{"compound": "half-Heusler ScPtSb", "space_group": "F-43m, #216", "method": "HSE06 hybrid DFT", "calculated least direct gap [eV]": 1.37, "calculated band gap with spin-orbit coupling [eV]": 0.79, "density [g/cm³]": 9.44, "energy above competing phases [meV/atom]": -299}
{"compound": "CoVO4", "space_group": "Cc, #9", "method": "r2SCAN+U with independent particles and r2SCAN+U's gap", "spread of the onset of absorption between polarisations [eV]": 0.04, "electronic permittivity by independent particles": 9.60}
{"compound": "NaBiTeSe", "space_group": "R3m", "system": "temperature: 300", "method": "derived from AMSET without the carriers' screening of phonons (r2SCAN's bands fitted to HSE06's, with spin-orbit coupling), and from the phonons' Boltzmann equation (r2SCAN+rVV10)", "peak figure of merit with holes at 300 K for the calculated lattice": 0.22}
{"compound": "HfNbONS2", "space_group": "P2_1, #4", "method": "G0W0 with spin-orbit coupling", "calculated band gap [eV]": 2.30}
{"compound": "Ni3ZnAlGe5", "space_group": "Immm", "system": "(211) surface, no spin", "method": "r2SCAN meta-GGA", "surface energy [J/m2]": 0.88}
{"compound": "Si3PON5", "space_group": "Pc, #7", "method": "first-order quasi-harmonic phonons in HSE06 (with r2SCAN's k-mesh correction)", "volume at 300 K with vibrations by HSE06 [Å³ per atom]": 11.65, "share of the positive part of the expansion at 300 K that modes with a negative Grüneisen parameter cancel, by HSE06 [%]": 61}
{"compound": "CdTa2O6", "space_group": "Pmn2_1, #31", "method": "r2SCANh", "formation energy [eV/atom]": -2.71}
{"compound": "Cu5Zn4Al", "space_group": "P-3m1, #164", "method": "r2SCAN meta-GGA", "density [g/cm³]": 7.82, "energy above competing phases [meV/atom]": 37, "cohesive energy [eV/atom]": 3.02, "states at Fermi level [per eV per atom]": 0.22}
{"compound": "CuBO2", "space_group": "R-3m, #166", "method": "r2SCAN+U", "formation energy [eV/atom]": -1.21}
{"compound": "TlGeTe2", "space_group": "P2_1/c, #14", "system": "(1 1 0) slab", "method": "r2SCAN+rVV10", "ionization potential [eV]": 4.53}
{"compound": "Hg2PoSe", "space_group": "P2/m", "method": "r2SCAN+rVV10", "magnetic moment [μB/atom]": 0.00}
{"compound": "ThHg3", "space_group": "P63/mmc", "lab value": "volume 23.94 Å³/atom (diffraction)", "method": "r2SCAN meta-GGA", "volume [Å³/atom]": 24.8}
{"compound": "LaAuO3", "space_group": "Pbcm", "lab value": "volume 15.02 Å³/atom (diffraction)", "method": "r2SCAN meta-GGA", "volume [Å³/atom]": 15.1}
{"compound": "SrAg2Si2", "space_group": "I4/mmm, #139", "method": "r2SCAN meta-GGA", "bulk modulus [GPa]": 78}
{"compound": "Na4Pd2O", "space_group": "I4/mmm", "system": "spin-orbit: if heavy", "method": "phonons alone in r2SCAN, at 300 K", "phonon-limited resistivity at 300 K in r2SCAN, with any correction for spin-orbit coupling [μΩ cm]": 8.23, "mean free path of electrons at 300 K in r2SCAN, with any correction for spin-orbit coupling [nm]": 27.7}
{"compound": "CdZnSb4", "space_group": "P4_1, #76", "system": "(1 1 0) slab", "method": "r2SCAN+rVV10", "surface energy [J/m2]": 0.57}
{"compound": "Cs4KSiBiAs2", "space_group": "P2_1/m, #11", "method": "G0W0 with spin-orbit coupling", "calculated band gap [eV]": 1.21}
{"compound": "CoF2", "space_group": "Pa-3, #205", "system": "temperature: 300", "method": "Boltzmann equation in the hybrid HSE06", "mean width of the phonons, as a share of their frequency, at 300 K by the Boltzmann equation in HSE06 [%]": 3.14, "share of the lattice thermal conductivity that is tunnelling between modes at 300 K by the Boltzmann equation in HSE06 [%]": 10.41}
{"compound": "YSbSe", "space_group": "P4/nmm, #129", "system": "spin-orbit: if heavy", "method": "Ziman's formula (on r2SCAN's electron-phonon coupling, with PBEsol's spin-orbit correction)", "rise of the phonon-limited resistivity with temperature at 300 K in r2SCAN, with any correction for spin-orbit coupling [% per K]": 0.353}
{"compound": "Dy2YPbB", "space_group": "P4/mmm, #123", "system": "(1 1 0) slab", "method": "r2SCAN meta-GGA", "work function [eV]": 2.43}
{"compound": "KPbAs", "space_group": "Pnma", "system": "(210) surface", "method": "r2SCAN+rVV10", "surface energy [J/m2]": 0.38}
{"compound": "cubic CdSe", "space_group": "F-43m, #216", "system": "(2 1 1) slab", "method": "r2SCAN meta-GGA", "surface energy [J/m2]": 0.50}
{"compound": "BiMgCdAlTe2", "space_group": "R3m, #160", "method": "r2SCAN+rVV10", "magnetic moment [μB/atom]": 0.00}
{"compound": "LaGdCuTiO6", "space_group": "Pc", "method": "r2SCAN+U", "volume [Å³/atom]": 12.1}
{"compound": "Pb3Bi2Te6", "space_group": "P3_112, #151", "method": "r2SCAN meta-GGA", "electronic permittivity": 26.51}
{"compound": "CuGa2AsSe2", "space_group": "I-4m2", "system": "(001) surface", "method": "r2SCAN meta-GGA", "ionization potential [eV]": 4.87}
{"compound": "Ti11Fe25Ge12", "space_group": "P4/mmm, #123", "method": "r2SCAN meta-GGA", "volume [Å³/atom]": 11.7}
{"compound": "FeNbO4", "space_group": "Pmmn", "method": "r2SCAN+U", "density [g/cm³]": 5.28, "energy above competing phases [meV/atom]": 28}
{"compound": "alpha-GeTe", "space_group": "R3m, #160", "system": "temperature: 300, bands: hse06, carriers: holes, doping: 19", "method": "phonons at Γ and the response to a field (r2SCAN+rVV10)", "static permittivity, as AMSET was given it": 81.4, "polar phonon's effective energy [meV]": 20}
{"compound": "La2ThO4Te", "space_group": "P4/mmm, #123", "method": "r2SCAN meta-GGA", "electronic permittivity by r2SCAN": 5.74}
{"compound": "SrSn2S3", "space_group": "Imm2, #44", "method": "r2SCAN+rVV10", "calculated Kane energy of the transition across the least direct gap [eV]": 1.94}
{"compound": "Li2Nb5Pd", "space_group": "P4mm, #99", "method": "r2SCAN meta-GGA", "formation energy [eV/atom]": -0.05}